Calculated properties

compound; symmetry; system; functional; remark; result; expt.
monoclinic BaN2; C2/c, No. 15; zirconium-for-barium substitution, 12.5% Zr; r2SCAN meta-GGA; -; density of states within about 0.4 eV of the Fermi level 0.521 states/eV per atom; -
monoclinic BiSb3STe3Se2; Cm, No. 8; -; PBE+D3(BJ); doubtful: the cell and its end members may not have kept one structure; energy of mixing from BiSb3STe5 and BiSb3SSe5 in the Cm structure 25.15 meV/atom; -
MgZnSnSiO6; R3; -; RPBE; -; hole mass (harmonic mean over directions) 3.175 m_e; -
monoclinic HfSnS2Se2; C2/m, No. 12; -; DFT-LDA; -; density of states within about 0.2 eV of the Fermi level 0.187 states/eV per atom; -
orthorhombic GeSi3O8; Cmmm, No. 65; neutral germanium-on-silicon antisite defect (site 1 of 2), 24-atom cell; DFT (PBEsol); -; "calculated widest gap near the Fermi level 3.571 eV; calculated gap between filled and empty levels 3.571 eV"; -
rhombohedral CdZn4Te5; R3m, No. 160; -; DFT (PBEsol); -; volume 29.2 Å³ per atom; -
cubic BaSrZr2O6; Fm-3m, No. 225; -; MACE-MPA-0 (machine-learned potential); doubtful: the cell and its end members may not have kept one structure; energy of mixing from BaZrO3 and SrZrO3 in the Pm-3m structure 2.072 meV/atom; -
MnSeO3; Pnma; (100) surface, 12.0 Å film; HSE06 hybrid DFT; not the ground state; net moment 1.00 μB per atom; -
hexagonal Ta5NbN6; P-62m, No. 189; (10-10)-oriented surface, 9.0 Å film; DFT (PBEsol); -; surface energy 3.52 J/m²; -
Hg2ZnSTe2; Imm2; (010) surface, 8.8 Å film; HSE06 hybrid DFT; -; calculated band gap 1.28 eV; -
orthorhombic Ti2SiSn; Pmn2_1, No. 31; -; PET-MAD-S 1.6 (machine-learned potential); -; bulk modulus 110 GPa; -
trigonal Mo2SSe3; P3m1, No. 156; neutral sulfur-on-molybdenum antisite defect (next to 3 S and 3 Se), 24-atom cell; PBE+D3(BJ); doubtful: the moment doesn't fit the electron count, so bands are partly filled on this k-mesh; "net spin moment of the cell 0.686 μB; largest spin moment on one atom 0.064 μB"; -
monoclinic NbVO5; Cc, No. 9; nitrogen-for-oxygen substitution (site 3 of 5), 10% N; r2SCAN meta-GGA; doubtful; calculated widest gap near the Fermi level 0.997 eV; -
Nb; Im-3m; neutral N interstitial, 32-atom cell, from the pure elements; PET-MAD-S 1.6 (machine-learned potential); -; defect formation energy -2.76 eV; -
tetragonal AlInN2; P4/mmm, No. 123; (110)-oriented surface, 6.6 Å film; DFT (PBEsol); -; electron affinity 3.50 eV; -
Ge5Si7; P3m1; neutral Ge-on-Si antisite (site 4 of 7), 48-atom cell, Si-rich; PW91; doubtful: it includes the strain energy of another functional's geometry; defect formation energy -0.08 eV; -
orthorhombic TiVSi4; F222, No. 22; (110)-oriented surface, 8.1 Å film; DFT (PBE); -; "mean distance to the nearest neighbour 2.475 Å; distance between the film's outermost nuclei 7.122 Å; shortest distance between two atoms 2.423 Å"; -
monoclinic YCI; C2/m, No. 12; -; PBE+D3(BJ); -; volume 23.8 Å³ per atom; volume = 24.03 Å³/atom (diffraction)
NiAs-type SnCu; P63/mmc; -; r2SCAN meta-GGA; -; density of states within about 0.4 eV of the Fermi level 0.293 states/eV per atom; -
trigonal ScInAl2N4; P3m1, No. 156; (11-20)-oriented surface, 6.6 Å film; DFT (PBEsol); -; "mean distance to the nearest neighbour 1.915 Å; distance between the film's outermost nuclei 5.339 Å; shortest distance between two atoms 1.796 Å"; -
tetragonal Fe7Co4Ni3; P4/mmm, No. 123; copper-for-iron substitution (site 3 of 4), 14.3% Cu; r2SCAN meta-GGA; -; "density of states within about 0.4 eV of the Fermi level 0.642 states/eV per atom; spin polarisation near the Fermi level -58.07 %; net spin moment of the cell 27.1 μB; largest spin moment on one atom 3.075 μB"; -
monoclinic Al4PAs2Sb; Pm, No. 6; neutral arsenic vacancy (site 2 of 2), 32-atom cell; DFT (PBE); doubtful; "net spin moment of the cell 0.498 μB; largest spin moment on one atom 0.032 μB"; -
orthorhombic Sn2SiGeO8; Immm, No. 71; -; HSEsol; -; calculated band gap 3.22 eV; -
MgZnSi2N4; Pc; -; PET-OMat-S (machine-learned potential); -; energy of mixing from MgSiN2 and ZnSiN2 in the Pna21 structure -4.769 meV/atom; -
monoclinic Sb2SeTe2; Pm, No. 6; -; HSE06 hybrid DFT; -; calculated smallest direct gap 0.569 eV; Sb2SeTe2 (alloy, R-3m): band gap = 0.24 eV (300 K, infrared transmission)
tetragonal Ti5CoIn2N2; I4/mmm, No. 139; zirconium-for-titanium substitution (site 2 of 2), 5% Zr; DFT (PBEsol); not the ground state; "density of states within about 0.4 eV of the Fermi level 0.973 states/eV per atom; spin polarisation near the Fermi level -7.44 %; net spin moment of the cell 3.85 μB; largest spin moment on one atom 0.520 μB"; -
PdTeSe; P3m1; (11-20) surface, 7.9 Å film; PET-OMAD-S (machine-learned potential); -; surface energy 0.82 J/m²; -
monoclinic Pd2TeS3; Pc, No. 7; -; PET-MAD-S 1.6 (machine-learned potential); doubtful: it relaxed to a cell whose proportions differ from the given one's by over 8%; "shear modulus (Hill average) 20.10 GPa; Young's modulus (Hill average) 51.17 GPa; highest zone-centre vibration of the computed cell 464.2 cm⁻¹; Poisson's ratio (Hill average) 0.273; longitudinal speed of sound in a polycrystal 3.424 km/s; transverse speed of sound in a polycrystal 1.913 km/s"; -
rhombohedral Ga3Al2As5; R3m, No. 160; (11-20)-oriented surface, 4.1 Å film; DFT (PBE); -; "mean distance to the nearest neighbour 2.423 Å; distance between the film's outermost nuclei 2.530 Å; shortest distance between two atoms 2.414 Å"; -
hexagonal ZrSiC2; P6_3mc, No. 186; (11-20)-oriented surface, 6.6 Å film; SevenNet-l3i5 (machine-learned potential); -; surface energy 0.92 J/m²; -
tetragonal In3AsSb2; I-4m2, No. 119; (100)-oriented surface, 4.5 Å film; DFT (PBEsol); -; "mean distance to the nearest neighbour 2.698 Å; distance between the film's outermost nuclei 3.316 Å; shortest distance between two atoms 2.583 Å"; -
monoclinic MgCd2ZnS3O; Pm, No. 6; -; MACE-MPA-0 (machine-learned potential); -; "shear modulus (Hill average) 16.78 GPa; Young's modulus (Hill average) 45.10 GPa; highest zone-centre vibration of the computed cell 444.1 cm⁻¹; energy of mixing from MgCd2ZnO4 and MgCd2ZnS4 in the Amm2 structure 39.86 meV/atom; Poisson's ratio (Hill average) 0.344; longitudinal speed of sound in a polycrystal 4.183 km/s"; -